Computed values

## tetragonal Ba4 N4 O8 Zr5 (space group I4/mmm)
r2SCAN+rVV10 results
formation energy per atom: -3.0 eV atom⁻¹

## rhombohedral B1 Br2 K1 O3 Zn2 (space group R32)
HSE06 results
calculated minimum vertical gap between the valence and conduction bands: 5.41 eV
experiment: optical gap = 6.01 eV (UV absorption edge)

## monoclinic Bi1 Ca1 Cl1 O2 (space group P2$_1$/m)
r2SCAN+U results
magnetic moment: 0.0 μB per atom

## NaTaH4 (space group P4/mmm)
r²SCAN results
cell volume per atom: 9 Å³/atom

## trigonal Ba1 Co1 O6 Te1 (space group P312)
r2SCANh results
r²SCANh bandgap E$_g$: 2.36 eV
minimum direct gap minus fundamental gap from r2SCANh: 0.00 eV

## orthorhombic Fe4 Li4 Ni3 O11 (space group Imm2)
r2SCAN+U results
formation energy per atom: -1.7 eV atom⁻¹

## trigonal Ni2 O6 Pd1 (space group P-31m)
r2SCAN+rVV10 results
calculated band gap E$_g$: 1.1 eV

## AgBiF7 (space group Imma)
r2SCAN+rVV10 results
calculated minimum vertical gap between the valence and conduction bands: 0.96 eV